Calculated properties

Q: What does r2SCAN, with independent particles give for tetragonal HoMn₂Si₂ in I4/mmm, tetragonal?
A: The film extinction coefficient at 193 nm is 1.92 and the film refractive index at 193 nm is 2.13.

Task: estimate the AMSET without the carriers' screening of phonons (r2SCAN's bands fitted to HSE06's, with spin-orbit coupling) result for Ba4Bi2O in I4mm.
Answer: μh (AMSET, 600 K) 47 cm²/(V s), peak thermoelectric power factor (PF) for holes calculated with AMSET at 600 K 4.2 μW/(cm K²), AMSET thermopower at 600 K for 10¹⁹ cm⁻³ hole doping 235 uV/K, ZT_max (p-type, T = 600 K, κph assumed) 0.22, second-best-axis μp at 600 K computed with AMSET 68 cm²/(V s) and polar optical phonon scattering rate of holes in the pure crystal at 600 K 165.0 per ps

Task: estimate the r2SCAN meta-GGA result for NiGa5 in I4/mcm.
Answer: net spin moment 0.00 μ_B/atom

Q: What does r2SCANh give for orthorhombic HfSnO₄ in Cmmm, orthorhombic (remark: without LO-TO splitting)?
A: The highest-frequency Γ mode without LO–TO splitting is 792 cm-1.

Task: estimate the r2SCAN meta-GGA result for trigonal YHf₂Ru₃ in P3̄m1, trigonal.
Answer: formation energy from the elements -0.66 eV atom⁻¹

Q: What does PBEsol, with HSE06's band energies give for InAlTe3 in Cc?
A: The momentum relaxation time τm of electrons is 17 fs, the μe (best axis, full e–ph matrix elements) is 93 cm²/(V s), the thermopower magnitude at an electron density of 10¹⁸ cm⁻³ from the same model is 450 uV/K, the DOS effective mass m*d of electrons with HSE06 band energies is 1.01 m_0, the relative contribution of acoustic modes to the resistivity of holes, to the nearest 5% is 5 % and the τm (holes) is 28 fs.

Task: estimate the r2SCAN+rVV10 result for trigonal Bi₄MgTe₇ in P3̄m1, trigonal.
Answer: lattice contribution to the thermal conductivity along a at 300 K (Boltzmann transport, r2SCAN functional) 1.81 W/(m·K), lattice thermal conductivity along the b axis at 300 K (BTE, r2SCAN) 1.81 W/(m·K), κL,c(300 K) from DFT (r2SCAN) + phonon BTE 0.49 W/(m·K), κ-weighted median phonon MFP (r2SCAN, BTE, 300 K) 22.6 nm, Tr(κL)/3 of the isotopically pure material at 300 K (BTE, r2SCAN functional) 1.38 W/(m·K) and four-phonon contribution to the total scattering rate of heat-carrying phonons at 300 K (BTE, r2SCAN) 7.8 %

Task: estimate the r2SCAN meta-GGA result for tetragonal TiV₂N in P4/nmm, tetragonal.
Answer: density 5.79 g cm⁻³, E_hull (compound itself excluded from the hull) 4 meV atom⁻¹, cohesion energy 5.70 eV atom⁻¹ and electronic density of states at the Fermi level N(EF) 0.61 per eV per atom

Q: What does r2SCAN meta-GGA give for monoclinic VB₃ in C2/m, monoclinic?
A: The line resistivity at 8 nm linewidth and 300 K (square cross-section, r2SCAN with any spin-orbit coupling correction) is 32.0 μΩ-cm, the τ_Drude (300 K, r2SCAN, SOC-corrected where applicable) is 35.8 fs, the phonon-limited resistivity at 77 K from the Ziman formula (r2SCAN, including any spin-orbit correction) is 0.36 μΩ-cm, the ħω_p (r2SCAN, incl. any SOC correction) is 3.09 eV, the phonon-limited (1/ρ)(dρ/dT) at T = 300 K is 0.574 % per K and the resistivity anisotropy ρ_max/ρ_min (r2SCAN, with any spin-orbit correction) is 2.95.

Q: What does r2SCAN meta-GGA give for orthorhombic TlWSbO₆ in Ima2, orthorhombic?
A: The volume per atom is 15.2 Å³/atom.

Task: estimate the r2SCAN meta-GGA result for monoclinic Pd₄Au₃ in C2/m, monoclinic.
Answer: net spin moment 0.00 μ_B/atom

Q: What does r2SCAN meta-GGA give for La2Cu2Sn in P4/mbm?
A: The width of the photon-energy interval showing hyperbolic behaviour is 0.00 eV, the metric chroma (C*) is 5, the L* is 78, the a* (+ red, − green) is 0.00, the b* (yellowness/blueness) is 5 and the lowest principal plasma energy is 3.00 eV.

Q: What does HSE06 hybrid DFT give for tetragonal TiSnO₄ in P4̄2₁m, tetragonal?
A: The volume per atom is 11.2 Å³/atom.

Task: estimate the r2SCAN meta-GGA result for orthorhombic NbPS in Immm, orthorhombic.
Answer: calculated band gap 0.00 eV
Experimentally, it has a band gap of 0 eV (a metal, no gap).

Task: estimate the Boltzmann equation in r2SCAN+rVV10 result for chalcopyrite CdSiAs2 in I-42d.
Answer: wave-like tunneling fraction of the lattice thermal conductivity at 300 K from the Boltzmann transport equation with r2SCAN 1.52 %, κL,max/κL,min at 300 K (r2SCAN, BTE) 1.16, lowest principal lattice thermal conductivity at 300 K from the phonon Boltzmann equation with r2SCAN force constants 6.81 W/(m·K), average phonon linewidth-to-frequency ratio at 300 K from the Boltzmann transport equation with r2SCAN 1.02 % and BTE-calculated mean phonon thermal conductivity κph at 300 K using the r²SCAN functional 7.53 W/(m·K)

Q: What does r2SCAN meta-GGA give for tetragonal Nb₃S₂ in I4/mmm, tetragonal?
A: The net spin moment is 0.00 μ_B/atom.

Q: What does r2SCAN meta-GGA give for trigonal Sc₂CoCuSn₂ in P3m1, trigonal?
A: The density is 6.58 g cm⁻³, the E_hull (compound itself excluded from the hull) is 40 meV atom⁻¹, the cohesion energy is 4.34 eV atom⁻¹ and the electronic density of states at the Fermi level N(EF) is 0.44 per eV per atom.

Task: estimate the r2SCAN meta-GGA result for kesterite Cu₂BeSnSe₄.
Answer: ion-clamped dielectric constant (r²SCAN) 11.04

Task: estimate the r2SCAN meta-GGA result for the (001) surface of K2SrTa2O7 in I4/mmm.
Answer: surface energy per unit area 0.24 J/m²

Task: estimate the r2SCAN+rVV10 result for LaSb3S6 in P21/m.
Answer: density 4.52 g cm⁻³, E_hull (compound itself excluded from the hull) 4 meV atom⁻¹ and cohesion energy 3.98 eV atom⁻¹

Task: estimate the r2SCAN meta-GGA result for ZnMnSi2O6 in C2/c.
Answer: calculated band gap 2.28 eV

Q: What does r2SCAN+rVV10 give for tetragonal Cu₂InAlTe₄ in I4̄, tetragonal?
A: The formation energy from the elements is -0.36 eV atom⁻¹.

Task: estimate the r2SCAN meta-GGA result for cubic Pd₁₃Te₃ in Fd3̄m, cubic.
Answer: imaginary part of the interband dielectric function averaged over 800–2500 nm 41.1, mean absorption cross section per unit volume of a small sphere in water at wavelengths from 700 to 1350 nm 5.6 μm² per μm³ and mean absorption cross section per unit volume of a small sphere in water at wavelengths from 400 to 700 nm 20.3 μm² per μm³

Task: estimate the HSE06 hybrid DFT result for monoclinic Tl₄SiS₄ in Cc, monoclinic.
Answer: volume per atom 30.0 Å³/atom